Sr2Cu2CoO2S2(100) (I4/mmm), film thickness 5.7 Å by HSE12 (remark: doubtful: it includes the strain energy of another functional's geometry) -> surface energy per unit area 0.75 J m⁻²
Sr2CaTcO6 (I4/m) by DFT (PBEsol) -> average volume per atom 13.4 A^3/atom
Li2WO4-IV (C2/c), (001) surface, 12.5 Å film by DFT (r2SCAN) -> VBM depth below vacuum 7.50 eV
InAlO3 (Pnma) by rSCAN (remark: doubtful: it includes the strain energy of another functional's geometry) -> E_f -2.60 eV/atom
Ba3Sr4 (I4/mmm) by r²SCAN+D4 -> calculated bandgap energy 0.00 eV
Co4Cu3PtNi6 (P1) by hybrid DFT (HSE06) -> mean density of states in a window of roughly ±0.4 eV centred on EF 0.292 states/eV per atom, electron spin polarization in an energy window around EF -31.01 %, largest local spin magnetic moment μ_spin 2.211 μ_B
NaZn2InS4 (Cm) by MACE-MPA-0 (machine-learned potential) -> average volume per atom 23.4 A^3/atom
TaO2 (I41/a), Sc-on-Ta substitution, site fraction 1/8 by TASK -> calculated largest energy gap near the Fermi level 2.643 eV, calculated highest occupied to lowest unoccupied eigenvalue gap 0.000 eV [expt.: TaO2 (P42/mnm): band gap = 0.3 eV (film, spectroscopic ellipsometry)]
MgZnSeTe (R3m), Sb-on-Se substitution, site fraction 1/7 by hybrid DFT (HSE06) -> calculated largest energy gap near the Fermi level 1.534 eV, calculated highest occupied to lowest unoccupied eigenvalue gap 0.781 eV, total magnetization of the cell 1 μ_B, largest local spin magnetic moment μ_spin 0.387 μ_B
Mn2FeCo2Ni7 (P4mm), Cu-on-Mn substitution (next to 12 Ni), site fraction 1/8 by vdW-DF2 -> mean density of states in a window of roughly ±0.4 eV centred on EF 1.186 states/eV per atom, electron spin polarization in an energy window around EF 7.67 %, total magnetization of the cell 51.96 μ_B, largest local spin magnetic moment μ_spin 2.963 μ_B
Cs2InCrI6 (Fm-3m), (110) surface, 8.3 Å film by DFT (r2SCAN) (remark: not the ground state) -> magnetic moment per atom 0.30 Bohr magnetons per atom
Li4Pt3Si (R32) by MS0 -> mean density of states in a window of roughly ±0.4 eV centred on EF 0.245 states/eV per atom
stibioclaudetite (SbAsO3) (P21/c), Pb substituting for Sb, 1 in 8 by r²SCAN+rVV10 (remark: doubtful: it includes the strain energy of another functional's geometry) -> substitution energy E_sub 1.41 eV
BaSr3S4 (P4/mmm), (110) surface, 12.2 Å film by hybrid DFT (HSE06) -> calculated bandgap energy 3.30 eV
Cu2ZnGeTe4 (I-42m), Sn substituting for Cu, 1 in 8 by TM (remark: doubtful: it includes the strain energy of another functional's geometry) -> substitution energy E_sub 1.37 eV
SnTaNbO6(010) (Cm), film thickness 5.8 Å by hybrid DFT (HSE06) -> E_vac − E_CBM 3.52 eV
HgIn4As4Se(11-20) (R3m), film thickness 4.3 Å by hybrid DFT (HSE06) -> E_vac − E_CBM 3.39 eV
Sc5AsSe4 (Immm), neutral antisite Se on the Sc sublattice (site 2 of 3), supercell size: 30 atoms, reference: pure elements by hybrid DFT (HSE06) (remark: doubtful: it includes the strain energy of another functional's geometry) -> defect formation energy 1.40 eV
CaPt2GeSi (P4/nmm), neutral Pt interstitial, 30-atom cell by HISS -> mean density of states in a window of roughly ±0.4 eV centred on EF 0.297 states/eV per atom
Cu3SbTe4 (I-42m) by hybrid DFT (HSE06) -> calculated bandgap energy 0.00 eV
Ga2NP (Cm), neutral Li interstitial, supercell size: 24 atoms, reference: pure elements by DFT (r2SCAN) -> defect formation energy 0.53 eV
Ti2VSi3 (Amm2), neutral Si vacancy (site 2 of 3), supercell size: 36 atoms, reference: pure elements by DFT (r2SCAN) -> defect formation energy 1.96 eV
ScRuNiSi2(100) (I-4m2), film thickness 7.7 Å by HSE12s -> mean density of states in a window of roughly ±0.2 eV centred on EF 0.435 states/eV per atom
Ga2Al4AsSb5 (C2), neutral Al vacancy (next to 4 Sb), 36 atoms per supercell by DFT (r2SCAN) -> mean outward displacement of first-shell atoms from the defect site -0.219 angstrom, largest host-atom relaxation distance 0.293 angstrom
VSe (Cmcm), Nb-on-vanadium substitution, site fraction 1/16 by DFT-LDA (remark: doubtful: it includes the strain energy of another functional's geometry) -> substitution energy E_sub 0.21 eV
Nb2Sn2TeS5Se2 (Cm) by PET-OMat-S (machine-learned potential) (remark: doubtful: it includes the strain energy of another functional's geometry) -> E_f -0.54 eV/atom
TiSi3C4 (Cm) by PET-OMat-S+D3(BJ) (machine-learned potential) -> E_f -0.15 eV/atom
KTlCdSnTe4 (I222) by MACE-MPA-0 (machine-learned potential) -> E_f -0.50 eV/atom
Hf2MnRh(110) (Fm-3m), film thickness 9.0 Å by hybrid DFT (HSE06) (remark: doubtful) -> work function Φ 4.10 eV
ZrNb3CN3(11-20) (P3m1), film thickness 7.6 Å by DFT (PBEsol) -> calculated bandgap energy 0.00 eV
Ta2Te3, neutral Te vacancy (site 3 of 3) in a sheet, 30 atoms per supercell by hybrid DFT (HSE06) -> mean density of states in a window of roughly ±0.4 eV centred on EF 0.282 states/eV per atom
Ba2SrB2O6 (C2/m) by hybrid DFT (HSE06) -> E_f -2.91 eV/atom